LiNCO (R3m)
functional: DFT-LDA
average volume per atom: 9.9 Å³/atom

L21 MnCo2Al
functional: GGA-PBEsol
net magnetic moment μ: 1.00 Bohr magnetons per atom
lab value: saturation moment per atom 0.99 μB (polycrystal, 5 K, SQUID magnetometry)

Co5NiCu (I4mm, tetragonal)
functional: EAM (force field)
K_0: 168 GPa

Ag3NbSeTe3 (R3m)
functional: GGA-PBEsol
calculated density: 6.026 g/cm³
mean NN distance: 2.598 Å
unit-cell edge length a: 8.672 Å
lattice parameter c: 11.15 Å
average distance from the Ag site to its 6 nearest neighbors: 2.828 Å

FePd2Ni (P2/m), at 8 GPa
functional: PBEsol+DMFT
largest local d moment surviving at long times in the paramagnet: 2.790 μB
max. instantaneous d moment: 2.933 μB

Ga4BPAs4 (Imm2, orthorhombic)
functional: vdW-DF3-opt2
calculated minimum direct band gap: 0.171 eV

monoclinic Ba2BiTaO6
functional: GGA-PBEsol
calculated density: 8.086 g/cm³
mean NN distance: 2.167 Å
unit-cell edge length a: 10.42 Å
unit cell dimension b: 6.019 Å
lattice parameter c: 6.099 Å
β (conventional cell): 125.2 deg

Tl2BiSbO8 (Immm, orthorhombic)
functional: HSE
calculated minimum direct band gap: 0.241 eV